1. Sc2O2Se (I-4m2): DFT-LDA (remark: without LO-TO splitting) maximum zone-center phonon frequency (no LO-TO splitting) 603 cm-1
2. trigonal copper indium sulfide (CuInS2) (P3m1, No. 156): r2SCAN meta-GGA formation energy -0.58 eV atom⁻¹ [measured: CuInS2 (I-42d): formation enthalpy -221.7 kJ/mol]
3. monoclinic Na2H8AsPO10 (Pm, No. 6), at 6 GPa: LAK (remark: doubtful: the cell isn't fully relaxed) calculated bandgap 5.34 eV
4. cubic gallium aluminum nitride GaAl3N4 (P-43m, No. 215), +0.8% equibiaxial strain in (001): DFT (PBEsol) ρ_calc 3.983 g/cm3, avg. NN distance rNN 1.906 Å, shortest Al–X distance (X in the first shell) 1.900 Å, longest Al–neighbour distance in the first coordination sphere 1.900 Å, out-of-plane strain normal to (001) -0.892 %
5. trigonal Co6Pd intermetallic (P-3m1, No. 164): MEAM (force field) (remark: without LO-TO splitting) maximum zone-center phonon frequency (no LO-TO splitting) 320 cm-1
6. KHgCl3 (Pm-3m): DFT (PBEsol) (remark: without LO-TO splitting) maximum zone-center phonon frequency (no LO-TO splitting) 240 cm-1
7. Sc5InN6 (Cmmm), +1.5% biaxial strain in the (100) plane: DFT (PBE) calculated bandgap 0.40 eV
8. monoclinic SnSSe (P2/m, No. 10), uniaxially strained by +2% along [001]: MACE-MPA-0+D3(BJ) (machine-learned potential) volume 24.1 Å3/atom
9. Nb3Co2Ga (Fd-3m): DFT (PBE) maximum site-projected spin moment 0.000 Bohr magnetons
10. CdSnSi2O6 (C2/c), +1.2% biaxial strain in the (001) plane: DFT (PBEsol) hole conductivity effective mass (directional harmonic mean) 1.291 m_e, strain-induced change in total energy 1.617 meV per atom, average in-plane stress (σxx + σyy)/2 (tensile > 0) 1.926 GPa
11. trigonal Cd2SeTe (P3m1, No. 156), +0.8% equibiaxial strain in (0001): PBE+D3 strain-induced change in total energy 0.868 meV per atom, average in-plane stress (σxx + σyy)/2 (tensile > 0) 0.541 GPa
12. NbMoS4 (P-3m1): r2SCAN+D3(BJ) (remark: doubtful: the average over energy may be far from the value at the Fermi level itself, and can even change the other way) average DOS within approximately ±0.4 eV of the Fermi level 0.341 states/eV per atom
13. Gd2S3-type Sc2O3 (Pnma): MACE-MPA-0 (machine-learned potential) volume 10.6 Å3/atom [measured: Sc2O3 (Ia-3): volume 11.92 Å³/atom (diffraction)]
14. monoclinic RuIr2Co intermetallic (C2/m, No. 12), +0.8% equibiaxial strain in (001): DFT (PBE) a-axis length 8.913 Å, b-axis length 2.710 Å, c-axis length 4.598 Å, ρ_calc 16.57 g/cm3, avg. NN distance rNN 2.655 Å, shortest Ir–X distance (X in the first shell) 2.645 Å
15. monoclinic hafnium silicate (HfSiO4) (P2, No. 3): SevenNet-l3i5+D3(BJ) (machine-learned potential) bulk modulus B 35 GPa
16. RbC8 (Fddd): PET-OMAD-S (machine-learned potential) formation energy -0.07 eV atom⁻¹ [measured: formation enthalpy -48.5 kJ/mol (from graphite and excess metal)]
17. WMo3N4 (P-6m2): DFT (PBE) (remark: doubtful: it includes the strain energy of another functional's geometry) formation energy -0.32 eV atom⁻¹
18. zinc-blende silicon carbide: HSE06 hybrid DFT calculated bandgap 2.34 eV [measured: band gap 2.2 eV (3C, 298 K)]
19. rhombohedral GaInSeTe (R3m, No. 160), biaxially strained by +3% in the (0001) plane, cell otherwise fixed: PBE+D3(BJ) calculated smallest direct gap 0.223 eV
20. tetragonal scandium aluminate (ScAlO3) (I4/mcm, No. 140): revPBE (remark: doubtful) hole conductivity effective mass (directional harmonic mean) 1.125 m_e
21. hexagonal zirconium cobalt boride ZrCo3B2 (P6/mmm, No. 191), uniaxially strained by +2% along [11-20]: DFT (PBE) softest optical mode frequency at q = 0 (negative if unstable) 143.7 cm-1
22. GaB2N3 (R32): rVV10 (remark: doubtful) hole conductivity effective mass (directional harmonic mean) 0.879 m_e
23. rhombohedral lanthanum scandate (LaScO3) (R-3c, No. 167), at 2 GPa: DFT (PBE) electron effective mass m* 1.14 m_e
24. hexagonal zirconium tin selenide Zr5Sn3Se (P63/mcm, No. 193), -1.6% equibiaxial strain in (0001): DFT (PBEsol) a-axis length 8.405 Å, c-axis length 6.048 Å, ρ_calc 8.000 g/cm3, avg. NN distance rNN 2.811 Å, shortest Zr–X distance (X in the first shell) 2.670 Å, longest Zr–neighbour distance in the first coordination sphere 3.226 Å